Calculated properties

B2 PdMg was studied in DFT-r2SCAN, where its atomic volume equals 15.7 Å³/atom. In experiments on it, the volume is 15.78 Å³/atom (diffraction).

An atomically thin sheet of NbSe2 (+3% uniaxial strain along the shortest lattice vector) was studied in DFT-PBE, where its mean nearest-neighbour distance equals 2.612 Å, its vertical height h between the lowest and highest atoms equals 3.305 Å, its minimum distance from Se to its nearest neighbors equals 2.612 Å, its maximum distance from Se to its first-shell neighbors equals 2.626 Å and its resulting in-plane strain in the transverse direction equals -0.544 %.

TiNF (space group F-43m) (on the lattice of HfNF) was studied in DFT-PBEsol, where its mean nearest-neighbour distance equals 2.217 Å and its mean distance between the titanium site and the 8 closest atoms equals 2.217 Å.

Within PET-OMat-S (machine-learned potential), tetragonal VTiO4 (space group I-4m2) is found to have an elastic tensor component C11 of 105.0 GPa, an elastic tensor component C12 of 334.4 GPa, an elastic tensor component C13 of 128.5 GPa, an elastic tensor component C33 of 188.7 GPa and an elastic tensor component C44 of 44.02 GPa.

Within PET-OMAD-S (machine-learned potential), Hf2ZrTiN4 (space group P2/m) (+2% biaxial strain in the (001) plane) is found to have a total energy per atom referenced to zero strain of 11.09 meV atom⁻¹ and an average of the two in-plane principal stresses (tension taken as positive) of 7.964 GPa.

Within DFT-PBE, HfZrSi2O8 (space group I-4m2) (-1.2% uniaxial strain along [100]) is found to have a wavenumber of the lowest-lying optical phonon at the Brillouin zone centre (negative if imaginary) of 134.9 cm^-1, a mean electronic dielectric constant ε_∞ of 4.047 and a directionally averaged long-wavelength refractive index of 2.012.

Within DFT (LDA), rhombohedral Cd2AsCl (space group R3m) (at 2 GPa) is found to have an atomic volume of 26.4 Å³/atom.

4H-SnS2 ((0001) plane strained biaxially by -0.8%) was studied in GW (G₀W₀@PBE) (remark: doubtful: the step to a band edge, which was taken from another method's bands, may not hold here), where its calculated bandgap equals 1.88 eV. As measured, unstrained SnS2 (4-layer polytype, P63mc) has a band gap of 2.22 eV (optical absorption).

Within SevenNet-0 (machine-learned potential), monoclinic ScYN2 (space group C2/m) (uniaxial strain ∥ [100]: -0.8%) is found to have a total energy per atom referenced to zero strain of 0.687 meV atom⁻¹ and a stress along the uniaxial loading direction (positive for tension) of -2.066 GPa.

Within BKS (force field), SiO2 (space group P6222) (+3% biaxial strain in the (11-20) plane) is found to have a total energy per atom referenced to zero strain of 18.32 meV atom⁻¹ and an average of the two in-plane principal stresses (tension taken as positive) of 7.161 GPa.

Within PET-MAD-S 1.6 (machine-learned potential), Sr2TiSnO6 (space group I4/m) (-0.75% uniaxial strain along [001]) is found to have an atomic volume of 12.6 Å³/atom.

Within PET-OMat-S (machine-learned potential), CoSiC (space group F-43m) is found to have a formation energy from the elements of 0.82 eV/atom.

Within PET-OMAD-S (machine-learned potential), trigonal WTaGe (space group P3m1) is found to have an elastic tensor component C44 of 58.35 GPa, a Poisson's ratio from the Hill-averaged bulk and shear moduli of 0.339, a polycrystalline P-wave velocity of 4.130 km/s, a speed of sound (shear waves, polycrystal) of 2.040 km/s and a Debye temperature (elastic) of 265.4 K.

Within PBE+D3(BJ), trigonal ordered AlAs0.5Sb0.5 (space group P3m1) (remark: without LO-TO splitting) is found to have a highest-frequency Γ mode without LO–TO splitting of 360 cm^-1.

tetragonal NbP (space group I41md) ((100) plane strained biaxially by +0.5%) was studied in PET-MAD-S 1.6 (machine-learned potential), where its atomic volume equals 16.1 Å³/atom.

tetragonal AgO4I (space group I-42m) ((001) plane strained biaxially by -1%) was studied in MACE-MPA-0+D3(BJ) (machine-learned potential) (remark: doubtful: it relaxed to a cell whose proportions differ from the given one's by over 8%), where its atomic volume equals 17.0 Å³/atom. In experiments on unstrained AgO4I (I41/a), the volume is 14.51 Å³/atom (diffraction).

Within DFT (LDA), monoclinic ordered Si0.5Sn0.5 (space group Cm) is found to have a DOS within ~0.2 eV of E_F of 0.058 states/eV per atom.

Within MACE-MPA-0 (machine-learned potential), cubic Sc3HfN4 (space group Pm-3m) is found to have an atomic volume of 11.4 Å³/atom.

triclinic SnPbS2 (space group P-1) was studied in HSE06@PBE, where its calculated bandgap equals 1.60 eV. In the lab, SnPbS2 (Pnma) shows an optical gap of 1.05 eV.

Within DFT-r2SCAN, tetragonal ordered RuGe0.5Si0.5 (space group P4/mmm) (remark: without LO-TO splitting) is found to have a highest-frequency Γ mode without LO–TO splitting of 278 cm^-1.

Sr2HfNbO6 (space group P4/mmm) (at 6 GPa) was studied in DFT-r2SCAN, where its a equals 4.034 Å, its lattice parameter c equals 8.083 Å, its ρ equals 6.849 g/cm^3, its mean nearest-neighbour distance equals 2.176 Å, its minimum distance from O to its nearest neighbors equals 1.996 Å and its maximum distance from O to its first-shell neighbors equals 2.046 Å.

A sheet of HfZrSnS6 (-1.2% biaxial strain in its plane) was studied in DFT-r2SCAN, where its conduction band minimum below the vacuum level equals 5.81 eV.

orthorhombic CrSBr (space group Pmmn) (FM state) was studied in rev-vdW-DF2, where its atomic volume equals 22.0 Å³/atom.

Ba2SrTi3O9 (space group Pmm2) (+1% uniaxial strain along [100], other dimensions held) was studied in SevenNet-l3i5+D3(BJ) (machine-learned potential), where its total energy per atom referenced to zero strain equals 1.073 meV atom⁻¹ and its stress along the uniaxial loading direction (positive for tension) equals 2.675 GPa.

trigonal ordered WTaS1.5Se2.5 (space group P3m1) was studied in r2SCAN+rVV10, where its DOS within ~0.4 eV of E_F equals 0.340 states/eV per atom.

Within rev-vdW-DF2, rhombohedral ZnSnS2 (space group R3m) (remark: doubtful) is found to have an effective mass of electrons of 0.46 m_0.

Cr2SbTe (space group P-6m2) was studied in DFT-PBEsol, where its atomic volume equals 19.9 Å³/atom.

tetragonal ordered CsSn0.5Ge0.5Br3 (space group P4/m) was studied in DFT (LDA) (remark: doubtful: the gap is so narrow that the bands may be inverted), where its effective mass of electrons equals 0.07 m_0.

Within RPBE, TiVSi2 (space group Cmmm) is found to have a calculated bandgap of 0.00 eV.

Within DFT-PBE, KNbH3 (space group Pm-3m) (-1% biaxial strain in the (111) plane) is found to have an a of 3.964 Å, a ρ of 3.599 g/cm^3, a mean nearest-neighbour distance of 2.144 Å, a minimum distance from H to its nearest neighbors of 1.982 Å, a maximum distance from H to its first-shell neighbors of 1.982 Å and an out-of-plane strain ε_⊥ for the (111) orientation of 0.534 %.

Within GFN1-xTB (tight binding), monoclinic ordered Ga0.75Al0.25As (space group Cc) is found to have a ΔE relative to the Pm configuration of -0.339 meV atom⁻¹.

cubic ordered Sr0.5Ca0.5Hf0.5Zr0.5O3 (space group F-43m) was studied in HSE06@PBE, where its calculated bandgap equals 5.38 eV.